{"formula": "LaK2RbCl6", "sg": "R3, no. 146", "case": "+4.5% uniaxial strain along [0001]", "xc": "DFT-r2SCAN", "cell parameter a [Å]": 7.730, "ρ_calc [g/cm³]": 2.332, "mean NN distance [Å]": 2.915, "shortest Cl–neighbor distance in the first coordination shell [Å]": 2.808, "maximum distance from Cl to its first-shell neighbors [Å]": 3.244, "strain averaged over the two transverse directions [%]": -1.337}
{"formula": "B5N2P2As", "sg": "Cm, no. 8", "xc": "DFT-r2SCAN", "cell parameter a [Å]": 15.52, "b [Å]": 3.007, "c-axis length [Å]": 4.250, "ρ_calc [g/cm³]": 3.810, "mean NN distance [Å]": 1.727, "angle between the a and c axes of the conventional cell [deg]": 105.8}
{"formula": "ZnBaO2", "sg": "Cmcm, no. 63", "case": "+3% biaxial strain in the (010) plane", "xc": "DFT-r2SCAN", "cell parameter a [Å]": 3.584, "b [Å]": 11.73, "c-axis length [Å]": 6.132, "ρ_calc [g/cm³]": 6.045, "mean NN distance [Å]": 2.197, "shortest O–neighbor distance in the first coordination shell [Å]": 1.985}
{"formula": "BaBrI", "sg": "P4/nmm, no. 129", "experimental value": "BaBrI (Pnma): density 5.2 g/cm³ (single crystal, Eu-doped)", "xc": "DFT-r2SCAN", "cell parameter a [Å]": 5.169, "c-axis length [Å]": 8.764, "ρ_calc [g/cm³]": 4.881, "mean NN distance [Å]": 3.372, "mean nearest-neighbour (NN) distance of barium for a coordination number of 9 [Å]": 3.558}
{"formula": "TaIrNi", "sg": "P63/mmc", "xc": "DFT-r2SCAN", "cell parameter a [Å]": 4.248, "c-axis length [Å]": 5.356, "ρ_calc [g/cm³]": 17.14, "mean NN distance [Å]": 2.528}
{"formula": "Sc2S2Se", "sg": "Immm, no. 71", "case": "+1% uniaxial strain along [001]", "xc": "DFT-r2SCAN", "cell parameter a [Å]": 3.760, "b [Å]": 5.111, "c-axis length [Å]": 11.98, "ρ_calc [g/cm³]": 3.361, "mean NN distance [Å]": 2.597, "shortest Sc–neighbor distance in the first coordination shell [Å]": 2.569}
{"formula": "InCuPd2", "sg": "I4/mmm, no. 139", "xc": "DFT-r2SCAN", "cell parameter a [Å]": 4.092, "c-axis length [Å]": 7.272, "ρ_calc [g/cm³]": 10.67, "mean NN distance [Å]": 2.737, "mean nearest-neighbour (NN) distance of indium for a coordination number of 12 [Å]": 2.789}
{"formula": "Sn2Pb2Se2TeS", "sg": "Cm, no. 8", "case": "-1.6% uniaxial strain along [010]", "xc": "DFT-HSE06", "remark": "doubtful: the cells may differ in a second way, such as a distortion that only some of them made, so their differences needn't come from the stated change", "cell parameter a [Å]": 14.47, "c-axis length [Å]": 7.627, "ρ_calc [g/cm³]": 6.953, "mean NN distance [Å]": 2.900, "shortest Te–neighbor distance in the first coordination shell [Å]": 3.017, "maximum distance from Te to its first-shell neighbors [Å]": 3.317}
{"formula": "CH2ClF", "sg": "P21", "case": "at 1 GPa", "experimental value": "CH2ClF (P21): a = 6.768, b = 4.148, c = 5.021 Å (30 K, neutron powder diffraction, on the paper's own axes)", "xc": "HSE06+D3", "cell parameter a [Å]": 4.960, "b [Å]": 4.054, "c-axis length [Å]": 6.540, "ρ_calc [g/cm³]": 1.820, "mean NN distance [Å]": 1.277, "shortest C–neighbor distance in the first coordination shell [Å]": 1.084}
{"formula": "AsSeCl", "sg": "C2/m, no. 12", "case": "at 2 GPa", "xc": "rVV10", "cell parameter a [Å]": 12.14, "b [Å]": 3.741, "c-axis length [Å]": 6.451, "ρ_calc [g/cm³]": 4.386, "mean NN distance [Å]": 2.649, "shortest Se–neighbor distance in the first coordination shell [Å]": 2.581}
{"formula": "Hg3Cd3Se2S4", "sg": "Cm, no. 8", "xc": "DFT-HSE06", "cell parameter a [Å]": 15.64, "b [Å]": 4.240, "c-axis length [Å]": 10.08, "ρ_calc [g/cm³]": 6.312, "mean NN distance [Å]": 2.571, "angle between the a and c axes of the conventional cell [deg]": 105.4}
{"formula": "ZrBaN2", "sg": "P4/nmm, no. 129", "experimental value": "a = 4.161, c = 8.392 Å (powder, diffraction)", "xc": "DFT-r2SCAN", "cell parameter a [Å]": 4.171, "c-axis length [Å]": 8.401, "ρ_calc [g/cm³]": 5.830, "mean NN distance [Å]": 2.236, "shortest Zr–X distance (X any atom) [Å]": 1.993}